Computed values

| Formula | Space group | System | Method | Remark | Result | lab value |
|---|---|---|---|---|---|---|
| Sc3In2N5 | #71 | - | GGA-PBEsol | - | formation enthalpy -1.1 eV atom⁻¹ | - |
| CrTiHfN3(110) slab | #107 | 4.3 Å slab | LDA | - | work function 2.9 eV | - |
| 1T-VTe2 | - | ultrathin sheet, 4L | r2SCAN+D3(BJ) | - | DOS within ~0.2 eV of EF 0.667 states/eV per atom; electron spin polarization in an energy window around EF 75.34 %; maximum site-projected spin moment 1.608 μ_B | - |
| Cu3Sn | P63/mmc | - | GGA-PBE | - | average volume per atom 15 Å³/atom | Cu3Sn (Cmcm): volume 14.29 Å³/atom (293 K, diffraction) |
| La2NiZnSb4 | #115 | neutral missing zinc atom, 32-site supercell, all Δμ = 0 relative to the elemental phases | PET-OMat-S (machine-learned potential) | - | defect formation energy -0.1 eV | - |
| MoRu(11-20) slab | #187 | 5.5 Å slab | PET-OMAD-S (machine-learned potential) | - | surface formation energy 2.9 J/m^2 | - |
| Co2AlSi2(0001) slab | #164 | 9.3 Å slab | GGA-PBEsol | doubtful: it includes the strain energy of another functional's geometry | surface formation energy 1.9 J/m^2 | - |
| NaKHCl | I-4m2 | - | GGA-PBE | - | conduction-band effective mass 0.82 m0 | - |
| ZrPtSi2 | #31 | - | PW91 | - | calculated Eg 0.0 eV | - |
| CsPbI3 | #140 | sulfur at the iodine position (4-fold site), 16.7% S substitution | GGA-PBE | - | lattice parameter a 8.504 Å; c lattice constant 12.91 Å; mean dopant-site bond length (CN = 2) 2.642 Å; relative change in mean atomic volume -8.421 % | - |
| brookite TiO2 | Pbca | - | r²SCAN | - | calculated Eg^dir 2.720 eV | band gap 3.2 eV (brookite) |
| A-type Lu2O3 | P-3m1 | (0001) surface, 17.2 Å film | SevenNet-l3i5 (machine-learned potential) | - | surface formation energy 0.8 J/m^2 | - |